Computed values

At the HSE06 level, monoclinic Rb2K2RuO4 (space group C2/m, no. 12) shows a theoretical least direct gap of 2.13 eV. At the r²SCAN level, monoclinic RhO(PO4) (space group C2/c, no. 15) shows a net moment of 0.2 μB per atom. At the r²SCAN level, tetragonal TiNiPd6 (space group P4/mmm, no. 123) shows a states at the Fermi level of 0.68 per eV per atom. According to r²SCAN, orthorhombic Mg2MnGa3 (space group Cmcm, no. 63) has a mean Bader charge (Mg) of 1.55 e, a mean Bader charge (Mn) of -0.11 e and a mean Bader charge (Ga) of -0.99 e. At the r²SCAN level, MnAu2Zn2 (space group C2/m) shows a states at Fermi level with spin-orbit coupling of 0.23 per eV per atom. At the r²SCAN level, Na2LiZnCl5 (space group Cmc21) shows a distance to the next valence band of 0.00 eV. According to r2SCAN+rVV10, RbMgPuTe3 (space group P21/m) has a distance to the next valence band of its spin of 0.33 eV. At the r²SCAN level, cubic ScHfNiCu (space group F-43m, no. 216) shows a mean Bader basin volume (Sc) of 10.7 Å³, a mean Bader basin volume (Hf) of 15.4 Å³, a mean Bader basin volume (Ni) of 20.0 Å³ and a mean Bader basin volume (Cu) of 18.8 Å³. According to r²SCAN, tetragonal ScHfIn6 (space group P4/mmm, no. 123) has a permittivity at 633 nm (ε1) of -8.6 and a permittivity at 633 nm (ε2) of 29. At the r²SCAN level, tetragonal Li2SiF6 (space group P42/mnm, no. 136) shows a mean electron mass of 0.68 electron masses. According to r²SCAN, SrAlIrO6 (space group P312) has a resistivity times mean free path along worst axis of 296 ×10⁻¹⁶ Ω m². At the HSE06 level, rhombohedral BaHf4(PO4)6 (space group R-3, no. 148) shows a theoretical least direct gap of 7.03 eV, a theoretical band gap with spin-orbit coupling of 7.00 eV and a theoretical least direct gap with spin-orbit coupling of 7.00 eV. At the r²SCAN level, monoclinic Y6SnP3S2 (space group C2/m, no. 12) shows an elastic constant (C44) of 82.4 GPa, an elastic constant (C55) of 49.4 GPa, an elastic constant (C66) of 43.0 GPa, an elastic constant (C15) of 19.0 GPa, an elastic constant (C25) of -11.0 GPa and an elastic constant (C35) of -5.7 GPa. According to r²SCAN, rhombohedral Rb2NpTa3O12 (space group R-3m, no. 166) has a mean Bader charge (Rb) of 0.92 e, a mean Bader charge (Np) of 2.99 e, a mean Bader charge (Ta) of 3.06 e and a mean Bader charge (O) of -1.17 e. According to r²SCAN, monoclinic ordered Sc3Hf1.5Zr0.5 (space group P21/m, no. 11) has a states at the Fermi level of 1.07 per eV per atom. According to r²SCAN, Y4IrPd3 (space group Pmm2) has a colour CIELAB (L*) of 77, a colour CIELAB (a*) of 0.00, a colour CIELAB (b*) of 3 and a colour CIELAB (C*) of 3. According to r2SCAN+rVV10, tetragonal Ba2SnTe2F2 (space group P-4m2, no. 115) has a density of 5.34 g/cm³. According to r2SCAN+rVV10, monoclinic Fr2TlBiCl6 (space group P21/c, no. 14) has a mean Bader basin volume (Fr) of 45.6 Å³, a mean Bader basin volume (Tl) of 29.9 Å³, a mean Bader basin volume (Bi) of 20.0 Å³ and a mean Bader basin volume (Cl) of 35.9 Å³. At the r²SCAN level, rhombohedral SrB2TeO6 (space group R-3, no. 148) shows a volume of 13 Å³ per atom. At the r²SCAN level, CuPdRhS4 (space group Imma) shows an electrons per atom (filled shells, S 3p) of 4.5 and a band centre from the valence band top (filled shells, S 3p) of -3.81 eV. According to r²SCAN, Mg3Bi (space group Pm-3m) (remark: metallic, and in good metals electrons carry most of the heat) has a bulk over shear modulus of 3.13, a longitudinal sound speed of 3.55 km/s, a transverse sound speed of 1.68 km/s, a mean sound speed of 1.89 km/s, a Debye temperature of 195 K and a minimum lattice thermal conductivity of 0.46 W/(m K). According to r²SCAN, orthorhombic Ti2PtCu3 (space group Fddd, no. 70) has a states at Fermi level with spin-orbit coupling of 0.44 per eV per atom and a cohesive energy with spin-orbit coupling of 4.70 eV/atom. Experimentally, Ti (P63/mmc) has a volume of 17.66 Å³/atom (diffraction). At the r²SCAN level, α-Ti (space group P63/mmc) shows a volume of 17 Å³ per atom. According to r2SCAN with spin–orbit coupling, monoclinic Ge3SCl4 (space group Cc, no. 9) has a r2SCAN gap with the coupling of 3.01 eV.